When GaAl3N4 in Cm, monoclinic (-0.5% biaxial strain in the (001) plane) is calculated with r2SCAN meta-GGA, the lattice constant a is 11.38 Å, the lattice constant b is 3.110 Å, the lattice constant c is 5.418 Å, the density is 4.056 g/cm³, the mean distance to the nearest neighbour is 1.889 Å and the shortest distance from Ga to its first shell of neighbours is 1.930 Å. When Cd2Fe3Si in R-3m, rhombohedral (+2.4% biaxial strain in the (0001) plane) is calculated with mBEEF (remark: doubtful), the energy relative to the unstrained cell is 9.190 meV/atom. We ran r2SCAN meta-GGA on Sr2ZnCdC4N8 in Amm2, orthorhombic and found that its mean distance from Cd to its 4 nearest neighbours is 2.178 Å. When Zr3ScAu4 in I4mm, tetragonal is calculated with revTPSS (remark: doubtful: it includes the strain energy of another functional's geometry), the energy of mixing from ZrAu and ScAu in the P4/nmm structure is 7.073 meV/atom. When Cr2InB in P63/mmc, hexagonal (on the lattice of Cr2AlB) is calculated with DFT (PBEsol), the lowest optical phonon at the zone centre (negative if imaginary) is 89.54 cm⁻¹. When Sr2H2BrI in P4mm, tetragonal is calculated with r2SCAN+D3(BJ) (remark: without LO-TO splitting), the highest zone-center phonon frequency is 930 cm-1. We ran HISS on HfGe2 in Cmcm (+1.5% biaxial strain in the (001) plane) and found that its density of states within about 0.2 eV of the Fermi level is 0.237 states/eV per atom, its energy relative to the unstrained cell is 5.703 meV/atom and its mean in-plane stress, positive in tension is 3.481 GPa. When TiIrGe in P63/mmc, hexagonal is calculated with PET-OMAD-S (machine-learned potential), the elastic constant C44 is 15.95 GPa, the Poisson's ratio (Hill average) is 0.405, the longitudinal speed of sound in a polycrystal is 4.534 km/s, the transverse speed of sound in a polycrystal is 1.815 km/s and the elastic Debye temperature is 250.7 K. Experiment gives TiIrGe (Pnma) a Debye temperature of 399 K (polycrystal, calorimetric, T^3 term of low-temperature specific heat). We ran DFT-LDA on Y3PtAl3Si2 in P-62m and found that its volume is 18.5 Å³/atom. When MgMnCo2 in P4/mmm, tetragonal (-2.25% biaxial strain in the (001) plane, other dimensions held) is calculated with TM, the net magnetic moment is 0.84 μB/atom. We ran r2SCAN meta-GGA on In2Ga2AlAs5 in I-4m2, tetragonal (+1.6% biaxial strain in the (001) plane, other dimensions held) and found that its energy relative to the unstrained cell is 5.733 meV/atom and its mean in-plane stress, positive in tension is 2.220 GPa. We ran r2SCAN meta-GGA on Au2GeSe3 in Cc, monoclinic and found that its lowest optical phonon at the zone centre (negative if imaginary) is 33.66 cm⁻¹.